First-principles data

At the HISS level, Ti3Co2Ir3 (P-62m) (uniaxial [0001] strain of -2.4%) shows a calculated VBM–CBM gap of 0.00 eV.
According to LDA, ordered Sc0.75Ga0.25N (Cmmm) has a calculated VBM–CBM gap of 0.41 eV.
According to HSE06, SrMg2AsBi (P3m1) has a calculated VBM–CBM gap of 1.10 eV.
According to HSE06, Cu3Sn (P63/mmc) ((0001) biaxial strain, ε = +2%) has a calculated VBM–CBM gap of 0.00 eV. Experiment gives unstrained Cu3Sn (Cmcm) a band gap of 0 eV (metallic, no gap).
At the HSE06 level, BaSrCaAs2 (Cmc21) shows a calculated VBM–CBM gap of 1.71 eV.
According to HSE06, FeCoTe2 (P-3m1) has a calculated VBM–CBM gap of 0.00 eV.
According to LDA, AlBN2 (Pmn21) (-1.5% biaxial strain in the (001) plane, other dimensions held) has a calculated VBM–CBM gap of 4.26 eV.
According to r2SCAN+SOC, HfWTi2Si4 (Pm) has a calculated VBM–CBM gap of 0.00 eV.